CdZnSe2 [R3m] by PET-OMAD-S+D3(BJ) (machine-learned potential) => volume 24.4 Å³/atom
B2NP [P3m1], +0.5% uniaxial strain parallel to [1-100] by MACE-MPA-0 (machine-learned potential) => volume 9.1 Å³/atom
CoPdSi4 [R-3m] by DFT-PBEsol => volume 14.0 Å³/atom
Ge7C [P-43m] by DFT-PBE => volume 20.5 Å³/atom
InNa3S2 [Pmmm] by DFT (r2SCAN) => volume 27.8 Å³/atom
GaSb [I-4m2], external pressure of 0.5 GPa by optB88-vdW => volume 25.1 Å³/atom
Fe5Pt3Ni2 [P4/mmm] by DFT-PBEsol => volume 12.4 Å³/atom
Si5C2Ge3 [I-4m2], +3% biaxial strain in the (001) plane by PET-OMAD-S (machine-learned potential) => volume 16.7 Å³/atom
ZrAl [P4/mmm], +1.6% uniaxial strain parallel to [001] by DFT (LDA) => volume 18.5 Å³/atom
Rb3CrSi2O7 [C2/c] by PBE+U => volume 18.2 Å³/atom
Sb4P3I3 [Pm], external pressure of 2 GPa by MACE-MPA-0 (machine-learned potential) => volume 29.5 Å³/atom
rutile WO2 [P42/mnm] by WC => volume 11.0 Å³/atom [experiment: WO2 (P21/c): volume = 11.09 Å³/atom (diffraction)]
D019 V3Sn by DFT-PBE => volume 15.9 Å³/atom [experiment: volume = 15.99 Å³/atom (diffraction)]
C15 ZrV2, under biaxial strain of +0.5% in the (110) plane by SevenNet-l3i5 (machine-learned potential) => volume 16.6 Å³/atom [experiment: unstrained ZrV2 (Fd-3m): volume = 17.09 Å³/atom (diffraction)]
Ge2N2O [Cmc21], under biaxial strain of +1% in the (001) plane by DFT-PBE => volume 14.6 Å³/atom [experiment: unstrained Ge2N2O (Cmc21): volume = 13.68 Å³/atom (diffraction)]
Na4TiP2O9 [Cmme] by DFT-PBEsol => volume 13.0 Å³/atom